DFT results

Calculations on C8H7NS2 in P2_1 with r2SCAN+D4 yield a cell volume per atom of 11.1 A^3/atom.
With rev-vdW-DF2, we obtain for Bi8Te3 in R-3m (uniaxial strain ∥ [0001]: -2%) a cell volume per atom of 35.0 A^3/atom.
Calculations on huntite-type YAl3B4O12 (pressurized to 16 GPa) with HSE06 yield a cell volume per atom of 8.4 A^3/atom. As measured, YAl3B4O12 (R32) at ambient pressure has a volume of 9.03 Å³/atom (diffraction).
Calculations on Hg3Zn3Se4Te2 in Cm (-0.8% biaxial strain in the (100) plane) with PET-MAD-S 1.6+D3(BJ) (machine-learned potential) yield a cell volume per atom of 27.3 A^3/atom.
With r2SCAN+D3(BJ), we obtain for C10H12O8 in P-1 a cell volume per atom of 9.4 A^3/atom. In experiments on it, the volume is 9.93 Å³/atom (295 K, diffraction).
With HSE06, we obtain for TiV3In2Ge2 in P3m1 a cell volume per atom of 17.5 A^3/atom.
With optPBE-vdW, we obtain for HfTiPt9In in I4/mmm (pressurized to 8 GPa) a cell volume per atom of 15.8 A^3/atom.
Calculations on ordered Mg1.5Zn0.5VO4 in R-3m (uniaxial strain ∥ [0001]: +2.4%) with MACE-MPA-0 (machine-learned potential) yield a cell volume per atom of 11.0 A^3/atom.
Calculations on ordered Ba0.5Sr0.5Co2P4 in P4/mmm (pressurized to 12 GPa) with PBEsol yield a cell volume per atom of 15.2 A^3/atom.
Calculations on BaMgIn3 in I-4m2 with r²SCAN yield a cell volume per atom of 29.4 A^3/atom.
With r2SCAN+rVV10, we obtain for In2PbCl2Br2 in C2/m ((001) plane strained biaxially by -1.2%) a cell volume per atom of 32.8 A^3/atom.
Calculations on MgGeIn2O5 in P3m1 with r2SCAN+rVV10 yield a cell volume per atom of 12.5 A^3/atom.
Calculations on TaVS2Se2 in R3m with rev-vdW-DF2 yield a cell volume per atom of 19.4 A^3/atom.
With HSE06, we obtain for V2MnPd9 in P4/mmm a cell volume per atom of 15.0 A^3/atom.
Calculations on La3Cu2Ga2 in C2/m with HSE06 yield a cell volume per atom of 25.4 A^3/atom.
Calculations on In2CN2O2 in P-3m1 with r²SCAN yield a cell volume per atom of 12.5 A^3/atom.